Simulation summary

AgI4MgNa in Imma was studied in r2SCAN+rVV10, where its volume equals 34.2 Å³ per atom.

F6Sn2Sr in C2/c was studied in r2SCAN meta-GGA, where its volume equals 17.0 Å³ per atom.

When PdAsS (P213) is measured, the volume is 17.56 Å³/atom (diffraction). Within r2SCAN+rVV10, PdAsS in Pbcn is found to have a volume of 19.7 Å³ per atom.

Within r2SCAN meta-GGA, Ca4Ga5La in P4/mmm is found to have a volume of 24.8 Å³ per atom.

Within r2SCAN meta-GGA, Ag2InS3 in Fdd2 is found to have a volume of 23.9 Å³ per atom.

CoCuSn4Sr2 in Amm2 was studied in r2SCAN meta-GGA, where its volume equals 25.2 Å³ per atom.

CrRu2V5 in I4/mmm was studied in r2SCAN meta-GGA, where its volume equals 13.0 Å³ per atom.

Within r2SCAN+rVV10, CaI8K6 in Fm-3m is found to have a volume of 44.9 Å³ per atom.

Within r2SCAN meta-GGA, CaPd9Sb2 in P4/mmm is found to have a volume of 16.5 Å³ per atom.

Within r2SCAN meta-GGA, KCoS2 in P-3m1 is found to have a volume of 18.4 Å³ per atom.

Within r2SCAN+rVV10, C16H14F3N5O in P21 is found to have a volume of 9.5 Å³ per atom.

When Ir7Sn4B3 (P63/m) is measured, the volume is 14.96 Å³/atom (diffraction). Within r2SCAN meta-GGA, Ir7Sn4B3 in P63/m is found to have a volume of 15.1 Å³ per atom.

HfNiRhZn in F-43m was studied in r2SCAN meta-GGA, where its volume equals 14.5 Å³ per atom.

Within r2SCAN meta-GGA, BeF5Pu in C2/c is found to have a volume of 16.8 Å³ per atom.

Within r2SCAN+U, Mn4NiO8 in C2/m is found to have a volume of 10.9 Å³ per atom.

Within r2SCAN+U, In2NpCl6 in P42/mnm is found to have a volume of 36.2 Å³ per atom.

CaIn5Pt2 in Immm was studied in r2SCAN meta-GGA, where its volume equals 22.9 Å³ per atom.

AuBaSb3 in P21/m was studied in r2SCAN+rVV10, where its volume equals 29.2 Å³ per atom.

In the lab, Ag8S6Si (Pna21) shows a volume of 19.59 Å³/atom (diffraction). orthorhombic Ag8S6Si was studied in r2SCAN meta-GGA, where its volume equals 19.8 Å³ per atom.

H4Na2Zn in Pnma was studied in r2SCAN meta-GGA, where its volume equals 12.3 Å³ per atom.

RbS5Sr2U in Immm was studied in r2SCAN+rVV10, where its volume equals 29.6 Å³ per atom.

Bi2Pd5 in Cccm was studied in r2SCAN meta-GGA, where its volume equals 18.1 Å³ per atom.

Within r2SCAN meta-GGA, CaNaO3Tl in P21/m is found to have a volume of 13.7 Å³ per atom.

F7MoTl4 in C2/m was studied in r2SCAN+U, where its volume equals 20.6 Å³ per atom.